Computed values

Within r2SCAN, BaYAuTe3 (Cmcm) is found to have a volume of 32 Å³/atom. Al2PAs (P-4m2) (-1.2% uniaxial strain along [001]) was studied in PBEsol, where its volume equals 22 Å³/atom. Within LDA, SnPb2Br6 (R-3m) (at 2 gigapascals) is found to have a volume of 30 Å³/atom. Within SG4, CdPb4STe4 (R-3m) (at 2 gigapascals) is found to have a volume of 29 Å³/atom. Be2Ge2PBi2As (P1) was studied in r2SCAN, where its volume equals 23 Å³/atom. Within r2SCAN, CuNiRhTi (Pmmm) is found to have a volume of 13 Å³/atom. Within CHGNet 0.3.0 (machine-learned potential), AlBAs2 (R3m) (-1% uniaxial deformation along [1-100]) is found to have a volume of 18 Å³/atom. In3S (R-3m) was studied in r2SCAN, where its volume equals 25 Å³/atom. Rh4ZrMg2Ge (P4/mmm) was studied in r2SCAN, where its volume equals 15 Å³/atom. HfPtAl (P63/mmc) was studied in r2SCAN, where its volume equals 17 Å³/atom. Zr3Te2Se (R32) was studied in HSE06, where its volume equals 22 Å³/atom. AgPdPtSb (F-43m) was studied in r2SCAN, where its volume equals 17 Å³/atom. In the lab, ScSb (Fm-3m) at ambient pressure shows a volume of 24.87 Å³/atom (diffraction). scandium antimonide (P63/mmc) (at 2 gigapascals) was studied in HSE06, where its volume equals 25 Å³/atom. Within PBEsol, In3ZnBa (I-4m2) is found to have a volume of 27 Å³/atom. Within r2SCAN, Cu4PbSrO4 (I-4m2) is found to have a volume of 15 Å³/atom. ordered BaSe0.25Te0.75 (Pmmm) was studied in PBEsol, where its volume equals 40 Å³/atom. Within PET-OMAD-S+D3(BJ) (machine-learned potential), GaInTeS2 (Cmc21) is found to have a volume of 24 Å³/atom. As measured, VO (Fm-3m) has a volume of 8.57 Å³/atom (diffraction). VO (P4/nmm) was studied in LDA, where its volume equals 8 Å³/atom. Within PBEsol, Sc2NO (R-3m) is found to have a volume of 11 Å³/atom. Within HSE06, Pt2Sr2Si3Ge3 (C2) is found to have a volume of 19 Å³/atom. In2Rh (I4/mcm) was studied in vdW-DF-cx, where its volume equals 20 Å³/atom. Within PBEsol, La4As (Pm-3m) is found to have a volume of 38 Å³/atom. Within MS-B86bl, ZnCuCd2O4 (P-42m) is found to have a volume of 14 Å³/atom. AlOsMoLi (F-43m) (under biaxial strain of -1.2% in the (001) plane) was studied in LDA, where its volume equals 13 Å³/atom. Within r2SCAN+rVV10, NiCaSi2 (R3m) is found to have a volume of 18 Å³/atom. When BaB2HfO6 (R3c) is measured, the volume is 13.00 Å³/atom (295 K, diffraction). BaB2HfO6 (R-3) was studied in r2SCAN, where its volume equals 13 Å³/atom. ZrTa5 (Cmmm) was studied in PET-OMat-S (machine-learned potential), where its volume equals 19 Å³/atom. As measured, RuZr (Pm-3m) has a volume of 17.16 Å³/atom (diffraction). Within HSEsol, B2 RuZr (Pm-3m) is found to have a volume of 17 Å³/atom. Within AM05, double perovskite Sr2AlTaO6 (Fm-3m) is found to have a volume of 12 Å³/atom. Within PET-OMat-S (machine-learned potential), NiCu3Mo2 (P-6m2) is found to have a volume of 13 Å³/atom. Within PBEsol, ZnZrSi (P-6m2) is found to have a volume of 16 Å³/atom. Within PET-OMat-S (machine-learned potential), BiYMg2O6 (R3) is found to have a volume of 13 Å³/atom.